First-principles data

[PBE+D3(BJ)] rhombohedral bismuth oxysulfide (Bi2O2S) (R-3m): calculated band gap = 1.3 eV
[DFT (PBEsol)] trigonal Nb2SSe2Te (P3m1): calculated band gap = 0.0 eV
[DFT-LDA] tetragonal germania, initially in the rutile phase: calculated band gap = 1.3 eV; vs measured: band gap 4.6 eV (rutile, single crystal, spectroscopic ellipsometry)
[HSE06@PBE] Hf2ZrS4Se2, two-dimensional (2D) nanosheet, +3.2% uniaxial strain along the shortest lattice vector, other dimensions fixed: calculated band gap = 2.1 eV
[PBE0@PBE] monoclinic Sn3GeSi2N8 (Pm): calculated band gap = 3.2 eV
[DFT (PBEsol)] monoclinic AlBAs2 (Cm), +0.5% isotropic strain within the (001) plane: calculated band gap = 0.0 eV
[PBEsol+D3(BJ)] rhombohedral arsenic(III) iodide (AsI3) (R-3), uniaxially strained by -1.6% along [1-100]: calculated band gap = 2.1 eV; vs measured: unstrained AsI3 (R-3): band gap 2.54 eV (single crystal, linear extrapolation to 0 K)
[DFT (PBEsol)] trigonal ScAlN2 (P3m1), in the InAlN2 lattice: calculated band gap = 2.8 eV